DFT results

[DFT (PBEsol)] Hf5Zn (space group No. 189): average DOS within approximately ±0.2 eV of the Fermi level = 0.792 states/eV per atom, G_Hill = 55.70 GPa, Young's modulus E in the Hill approximation = 143.0 GPa, elastic modulus C11 = 183.1 GPa, elastic modulus C12 = 63.26 GPa, elastic modulus C13 = 75.93 GPa
[SevenNet-l3i5 (machine-learned potential)] HfO8TiZr2 (space group No. 121), +1% biaxial strain parallel to (001): energy difference ΔE with respect to the unstrained lattice = 3.146 meV atom⁻¹, average in-plane stress (σ_xx + σ_yy)/2 (tensile > 0) = 4.422 GPa
[r2SCAN meta-GGA] B2GeMgO6 (space group No. 148) (remark: without LO-TO splitting): highest phonon wavenumber at q = 0 (without LO–TO splitting) = 1251 1/cm
[r²SCAN+SOC] Ba5SrZn2 (space group No. 139): calculated band-gap energy = 0.00 eV
[r2SCAN meta-GGA] B6NbV2 (space group No. 191): calculated band-gap energy = 0.00 eV
[SevenNet-l3i5 (machine-learned potential)] silver lanthanum molybdate (LaAgMo2O8) (space group No. 82): minimum optical phonon frequency ω_min at the Γ point (imaginary modes negative) = 60.08 1/cm
[MACE-MPA-0 (machine-learned potential)] ScZrRh2 (space group P4/mmm) (remark: without LO-TO splitting): highest phonon wavenumber at q = 0 (without LO–TO splitting) = 233 1/cm
[HSE12s] SbO2At (space group Cmcm), +2% biaxial strain in the (001) plane: calculated band-gap energy = 0.00 eV
[DFT (PBEsol)] C5Mo4W (space group No. 187): ΔE_f = -0.23 eV per atom
[DFT (PBEsol)] Co3CdN (space group Pm-3m): volume per atom = 10.8 A^3/atom [measured: volume 11.34 Å³/atom (diffraction)]
[PET-MAD-S 1.6 (machine-learned potential)] As4GeHfSn2 (space group No. 8): ΔE_f = 0.01 eV per atom
[PBEsol+SOC] Fe2SnZr2 (space group No. 65): average DOS within approximately ±0.2 eV of the Fermi level = 0.958 states/eV per atom, maximum site-projected spin moment = 0.927 Bohr magnetons, maximum on-site orbital magnetic moment (absolute value) = 0.032 Bohr magnetons